Crystal, Symmetry, Case, Theory, Result, experimental value
GeFe2O4, Fd-3m, at 3 GPa, HSE06, maximum atom-resolved spin moment 3.484 Bohr magnetons, "GeFe2O4 (Fd-3m) at ambient pressure: ordered moment 4.05 μB (for Fe, 1.8 K, neutron powder diffraction)"
rhombohedral ordered In1.5Al0.5O3, "R3, no. 146", -, PBE, theoretical lowest direct band-gap energy E_dir 2.114 eV, -